LDA (VWN) gives NiCuYBaO5 (P4mm, #99) a density of states within about 0.2 eV of the Fermi energy of 0.408 states/eV per atom.
HSE06 predicts that La5BaS8 (I-4, #82) has a formation energy per atom of -2.38 eV/atom.
rSCAN gives Cu7InO4 (C2/m, #12) a hole effective mass mh* harmonically averaged over directions of 1.497 m₀.
LDA gives Li4HF3 (Pm-3m, #221) ([111] axis strained uniaxially by -1.5%) a cell volume per atom of 7.6 Å³/atom.
r²SCAN+D3(BJ) predicts that ordered ZrS0.2Se1.8 (P3m1, #156) has a calculated bandgap energy of 0.65 eV.
WC predicts that hexagonal La2O3 (P-3m1, #164) ([11-20] axis strained uniaxially by +2%) (remark: doubtful) has a hole effective mass mh* harmonically averaged over directions of 1.483 m₀.
LDA predicts that Ag4In3 (I4/mmm) (at 10 GPa) (remark: doubtful) has a density of states within about 0.2 eV of the Fermi energy of 0.252 states/eV per atom.
HSE06 predicts that ordered In0.8Ga0.2Sb (R-3m, #166) has a density of states within about 0.2 eV of the Fermi energy of 0.515 states/eV per atom.
r²SCAN predicts that BiInRb2Br6 (Fm-3m, #225) (using the Rb2InBiI6 cell parameters) has a strong-absorption onset (α = 10 μm⁻¹) of 2.631 eV, a 589 nm reflectivity of 17.14 %, a refractive index n (λ = 589 nm) of 2.407, an imaginary refractive index (589 nm) of 0.115, a refractive index n (λ = 193 nm) of 1.296 and an imaginary refractive index (193 nm) of 0.372.
mBEEF predicts that CuPt3Ge6 (R-3m, #166) (+3% [0001] uniaxial strain, lateral dimensions fixed) has a density of states within about 0.2 eV of the Fermi energy of 0.351 states/eV per atom.
MS-PBEl gives Ga2Ta2Fe (P4/mbm, #127) a density of states within about 0.2 eV of the Fermi energy of 0.414 states/eV per atom, a near-EF spin polarization of 16.63 % and a largest local spin magnetic moment μ_spin of 2.198 μ_B.
PBEsol gives IrCoSi4 (P4/mmm, #123) a calculated bandgap energy of 0.00 eV.
HSE06 gives Pt2CoMo (Pmm2, #25) (90° spiral spin structure) (remark: doubtful) an energy relative to the state initialized with parallel spins of 12.60 meV per Co atom.
r²SCAN+D3(BJ) gives Mo2WS2Se4 (Cm, #8) (remark: doubtful) an average electron effective mass of 0.64 m₀.
PBEsol gives cubic double perovskite BiLuBa2O6 a cell volume per atom of 15.4 Å³/atom.
PBEsol predicts that InNa5F8 (C2/m, #12) (remark: doubtful: it relaxed to a cell whose proportions differ from the given one's by over 8%) has a cell volume per atom of 15.0 Å³/atom.
PET-OMat-S (machine-learned potential) predicts that Cu2AgCo2 (I4mm, #107) (remark: without LO-TO splitting) has a highest phonon wavenumber at q = 0 (without LO–TO splitting) of 256 1/cm.
WC predicts that LiSc2Mg2 (I4/mmm, #139) has a calculated bandgap energy of 0.00 eV.
MACE-MPA-0 (machine-learned potential) predicts that PbIn4 (P-3m1, #164) has a formation energy per atom of 0.01 eV/atom. When In0.8Pb0.2 (alloy, I4/mmm) is measured, the formation enthalpy is 0.7949 kJ/mol (315 K, liquid tin solution calorimetry).
r²SCAN gives Cu2RhIrMo4 (P4/mmm, #123) ((001) in-plane biaxial strain of -4.5%, no out-of-plane cell relaxation) a calculated bandgap energy of 0.00 eV.
BLYP predicts that InZnPTe (R3m, #160) has a cell volume per atom of 30.2 Å³/atom.
PBEsol predicts that HgSn3STe3 (R3m, #160) has a density of states within about 0.2 eV of the Fermi energy of 0.307 states/eV per atom.
SevenNet-0+D3(BJ) (machine-learned potential) predicts that Tl4CdP4Se (R3m, #160) has a formation energy per atom of 0.10 eV/atom.
HSE06+D3 gives OsCl4 (Cmmm, #65) (+1% isotropic strain within the (001) plane) a calculated bandgap energy of 2.11 eV.